Computed values

When Ti(SeO3)2 [P-3] is calculated with r2SCAN, of the electrons alone, at long wavelengths, the double refraction is 0.344 and the n is 2.119.

We ran r²SCAN on natroxalate (Na₂C₂O₄) and found that its total magnetic moment per atom is 0.00 μB/atom.

We ran r²SCAN on CsRuHgAs [P4/nmm] and found that its ρ(300 K) is 45.6 uOhm cm.

We ran r²SCAN on YbPb2 [Cmmm] and found that its phonon-limited electrical resistivity at room temperature in the lowest-resistivity direction is 16.50 uOhm cm, its maximum-to-minimum directional resistivity ratio is 2.67, its r2SCAN electron-phonon resistivity at 77 K in the Ziman approximation is 5.69 uOhm cm, its r2SCAN relative temperature coefficient of the electron-phonon resistivity, d(ln ρ)/dT, at room temperature is 0.337 % per K, its Drude relaxation time at room temperature (r2SCAN) is 10.0 fs and its r2SCAN plasma frequency is 4.52 eV.

When RbHg2 [Imma] is calculated with r²SCAN, the minimum principal-axis plasma energy ħω_p,min is 3.25 eV, the solar absorption efficiency of a flat surface is 56 %, the plasmonic figure of merit −ε′/ε″ at 555 nm is 0.00, the reflectance R at λ = 555 nm is 18 %, the visible light transmittance of a film 10 nm thick is 66 % and the reflectivity difference ΔR between polarisations at λ = 555 nm is 20 points.

When LiCaHg [Imm2] is calculated with GGA-PBEsol, the heat of formation is -0.40 eV/atom.

We ran r²SCAN on NaBa₂WO₅(OH) [Cm] and found that its average volume per atom is 13.8 Å³ per atom.

We ran r²SCAN on K₃Cd₁₆ [P4/nnc] (wavelength: 800, thickness: 10) and found that its minimum principal-axis plasma energy ħω_p,min is 5.35 eV, its ωp,mid/ωp,max (principal values) is 0.81, its reflectance R at λ = 800 nm is 64 %, its plasmonic figure of merit −ε′/ε″ at 800 nm is 0.19, its L* is 86 and its a* (+ red, − green) is -3.

When YAuO₂ [R3̄m] is calculated with HSE, the theoretical min. direct gap is 3.61 eV and the theoretical Eg (with SOC) is 3.33 eV.

When Ag₃AuS₂ [I4₁32] is calculated with r²SCAN, the average volume per atom is 19.5 Å³ per atom. In the lab, Ag3AuS2 (P4132) shows a volume of 19.13 Å³/atom (diffraction).

When TiSi3Se4S4 [P-4] is calculated with HSE, the theoretical min. direct gap is 2.26 eV.

We ran r²SCAN on BaRh₂Ge₂ [I4/mmm] and found that its mass per unit volume is 7.58 g/cm^3, its E_compound − E_competing phases is -104 meV atom⁻¹, its cohesive energy is 4.96 eV/atom and its electronic DOS g(EF) is 0.22 per eV per atom.